First-principles data

Formula	Symmetry	System	Functional	Remark	Result	experiment
Cs2KAsF6	Fm-3m	-	HSE06	-	average volume per atom 20.2 A^3/atom	-
B-Ta2O5	C2/c	+1.5% biaxial strain in the (001) plane	GW (G₀W₀@r²SCAN)	-	calculated VBM–CBM gap 4.56 eV	Ta2O5 (phase not stated): band gap 4.0 eV (n-type)
monoclinic Cr3Al4In4	Cm	-	PBEsol	not the ground state	E_form 0.22 eV atom⁻¹	-
RuAuCd2In2	P4/mmm	-	r²SCAN+SOC	doubtful: it includes the strain energy of another functional's geometry	E_form -0.01 eV atom⁻¹	-
tetragonal SnGeO4	I4_1/amd	-	r2SCAN	-	single-crystal elastic constant C13 139.3 GPa; single-crystal elastic constant C33 424.6 GPa; single-crystal elastic constant C44 77.19 GPa; Poisson's ratio (Voigt–Reuss–Hill average) 0.323; longitudinal acoustic velocity (polycrystalline average) 7.143 km/s; polycrystalline shear wave velocity 3.650 km/s	-
hexagonal LaCdPb	P6_3mc	-	LAK	-	E_form -0.47 eV atom⁻¹	-
trigonal CoNiW2P4	P-3m1	-	SevenNet-0 (machine-learned potential)	-	incompressibility 180 GPa	-
A15 Cr3Ru	Pm-3n	-	r2SCAN	-	near-Fermi-level density of states (DOS, window half-width ≈ 0.2 eV) 1.298 states/eV per atom; arithmetic mean of the Voigt and Reuss shear moduli 110.1 GPa; aggregate Young's modulus Y (VRH) 292.8 GPa; single-crystal elastic constant C11 463.8 GPa; single-crystal elastic constant C12 197.8 GPa; single-crystal elastic constant C44 97.01 GPa	-
rhombohedral Zr6Cr	R-3	-	r2SCAN	-	theoretical density 6.628 g/cm³; avg. NN distance r_NN 2.744 angstrom; cell length a 12.80 angstrom; c 3.173 angstrom; Cr-site bond length averaged over the 8 nearest neighbours 2.851 angstrom	-
trigonal MgPbSnSe3	P3m1	-	GW (G₀W₀@HSE06)	-	calculated VBM–CBM gap 0.62 eV	-
Ba4SO3	P-43m	-	r2SCAN	-	E_form -2.52 eV atom⁻¹	-
trigonal HgPbSe	P3m1	-	r2SCAN	-	single-crystal elastic constant C13 15.58 GPa; single-crystal elastic constant C33 18.25 GPa; single-crystal elastic constant C44 9.00 GPa; Poisson's ratio (Voigt–Reuss–Hill average) 0.325; longitudinal acoustic velocity (polycrystalline average) 1.915 km/s; polycrystalline shear wave velocity 0.976 km/s	-
orthorhombic WRh	Pmma	-	PBEsol	without LO-TO splitting	ω_max(Γ) 235 1/cm	-
tetragonal Ga2SbBi	P-4m2	-	LDA	-	incompressibility 49 GPa	-
orthorhombic CaZn2O3	Immm	same cell size and shape as SrZn2O3	HSEsol	-	incompressibility 111 GPa	-
B2 plutonium telluride	-	-	SevenNet-l3i5 (machine-learned potential)	-	incompressibility 67 GPa	PuTe (Fm-3m): bulk modulus 34 GPa (high-pressure X-ray diffraction)
MgCdS2	P4/mmm	on the lattice of MgCdSe2	LDA	-	incompressibility 46 GPa	-
zincblende magnesium telluride	-	P = 1.5 GPa	r2SCAN	-	direction-averaged hole mass m_h (harmonic mean) 0.458 m_0	-
tetragonal Sc2Co9Ga	P4/mmm	-	r2SCAN	-	single-crystal elastic constant C44 93.61 GPa; maximum local spin moment 1.587 μ_B	-
tetragonal CrCo3	I4/mmm	-	PBEsol	doubtful	average volume per atom 10.2 A^3/atom	-
Ti3SSe3Te2	P3m1	-	LDA	-	calculated VBM–CBM gap 0.00 eV	-
quaternary Heusler CrFeCoGe	F-43m	(001)-plane biaxial strain: -0.8%	PBEsol	-	near-Fermi-level density of states (DOS, window half-width ≈ 0.2 eV) 0.740 states/eV per atom; mean Fermi velocity ⟨v_F⟩ 1.369 10⁵ m/s; spin polarisation of the electronic states near the Fermi level 98.33 %; maximum local spin moment 1.688 μ_B; magnetocrystalline anisotropy K per atom (K > 0 for an easy axis) 0.011 meV per atom; magnetocrystalline anisotropy energy density (positive for an easy axis) 0.162 MJ/m³	-
orthorhombic Rb2CuAgHfTe4	C222	P = 4 GPa	HSE06	-	maximum distance from Te to its first-shell neighbors 2.760 angstrom; ΔV/V -13.22 %	-
tetragonal Ta3PdAu2	P4/mmm	-	HSE06	-	calculated VBM–CBM gap 0.00 eV	-